Q: What does r²SCAN give for B6PBi3Sb2 [P3m1] (+2.4% uniaxial strain along [1-100])?
A: The strain energy per atom is 5.646 meV atom⁻¹ and the stress along the uniaxial loading direction (positive for tension) is 4.203 GPa.

Q: What does r²SCAN give for Ga2ZnY3 [I4/mmm] (+3% biaxial strain in the (001) plane)?
A: The mean density of states in a window of roughly ±0.4 eV centred on EF is 0.544 states/eV per atom, the strain energy per atom is 11.85 meV atom⁻¹ and the average in-plane stress (tensile positive) is 2.951 GPa.

Q: What does MACE-MPA-0 (machine-learned potential) give for SnPbS3 [P4/mbm]?
A: The bulk modulus is 55 GPa.

Q: What does MACE-MPA-0 (machine-learned potential) give for CrSi2 [P4/mmm] (remark: not the ground state)?
A: The bulk modulus is 123 GPa.
In the lab, CrSi2 (P6222) shows a bulk modulus of 172 GPa (single crystal).